DFT results

[GGA-PBE] GeSi2N4 [Pm], +2% biaxial strain in the (001) plane: computed smallest direct gap = 3.248 eV
[GGA-PBE] monoclinic CaCd2ZnO4 [#6]: computed smallest direct gap = 0.708 eV
[HSEsol] GaSe (gallium monoselenide), freestanding sheet, on the lattice of GaS: computed smallest direct gap = 3.628 eV
[GW (G0W0@PBEsol)] hexagonal BN (boron nitride) [#194], +3.6% biaxial strain in the (0001) plane: computed smallest direct gap = 4.884 eV [experiment: BN (hexagonal (layered), P63/mmc): smallest direct gap = 6.42 eV (film, 300 K, photocurrent excitation spectroscopy)]
[HSE] tetragonal Ruddlesden-Popper Sr3Hf2O7 [I4/mmm]: computed smallest direct gap = 5.503 eV
[HSEsol] tetragonal Pb2SnTiO6 [#99], -1.5% biaxial strain in the (001) plane: computed smallest direct gap = 3.074 eV
[HSE] GaAl4Sb5 [R3m]: computed smallest direct gap = 1.385 eV [experiment: Al0.8Ga0.2Sb (alloy, F-43m): band gap = 1.49 eV (300 K, cast ingot, p-type 8.6e17 to 2.8e18 cm-3, optical)]
[rVV10] trigonal MgGe2ZrO5 [#156], +0.75% biaxial strain in the (0001) plane: computed smallest direct gap = 1.113 eV